{"compound": "Mg3BN3 (magnesium boronitride)", "space_group": "P4/mmm, No. 123", "system": "Co-on-B substitution (Co_B), 1 in 8", "method": "PET-OMat-S (machine-learned potential)", "ΔE_sub [eV]": 2.81}
{"compound": "SrAgP", "space_group": "P63/mmc", "system": "As substituting for P, 1 in 8", "method": "TASK", "theoretical largest gap near E_F [eV]": 1.032, "theoretical energy separation between the highest filled and lowest empty states [eV]": 1.032}
{"compound": "NiCu2Sn4", "space_group": "C2/m, No. 12", "system": "(001) surface plane, 5.1 Å film", "method": "r²SCAN", "specific surface energy [J m-2]": 0.63}
{"compound": "La3SbO3", "space_group": "C2/m", "method": "r²SCAN", "density ρ [g/cm^3]": 6.277, "average nearest-neighbour interatomic distance [Å]": 2.496, "a-axis length [Å]": 13.88, "lattice parameter b [Å]": 4.123, "c-axis length [Å]": 12.36, "cell angle beta (conventional cell) [degrees]": 118.7, "expt.": "a = 13.856, b = 4.105, c = 12.343 Å (293 K, X-ray diffraction, on the paper's own axes)"}
{"compound": "SrMgO2", "space_group": "P3121", "method": "HSEsol", "theoretical VBM–CBM gap [eV]": 4.81}
{"compound": "stannite CuZn2InS4", "method": "PET-OMat-S (machine-learned potential)", "volume per atom [Å^3/atom]": 20.9}
{"compound": "MnCo3Al4", "space_group": "P4/mmm, No. 123", "system": "(110) surface plane, 6.0 Å film", "method": "PBEsol", "average nearest-neighbour interatomic distance [Å]": 2.412, "slab thickness d between the centres of the outermost atoms [Å]": 4.207, "min. internuclear distance [Å]": 2.351}
{"compound": "MgSc2CSb", "space_group": "P2/m, No. 10", "system": "Si-on-C substitution (Si_C), 1 in 6", "method": "PBEsol", "electronic density of states near the Fermi level (within about 0.4 eV) [states/eV per atom]": 0.513}
{"compound": "MnAlSi", "space_group": "I4mm, No. 107", "method": "PET-OMat-S (machine-learned potential)", "lowest optical phonon frequency at Γ (imaginary shown as negative) [cm⁻¹]": 291.5}
{"compound": "Sn4BiTe5", "space_group": "R-3m, No. 166", "method": "r²SCAN", "a-axis length [Å]": 4.603, "c-axis length [Å]": 53.14}
{"compound": "VMoB2", "space_group": "Pmc21, No. 26", "method": "optB88-vdW", "electronic density of states near the Fermi level (within about 0.4 eV) [states/eV per atom]": 0.480}
{"compound": "BaYPt2", "space_group": "P4/mmm, No. 123", "system": "(110) surface plane, 5.0 Å film", "method": "PBEsol", "specific surface energy [J m-2]": 0.74}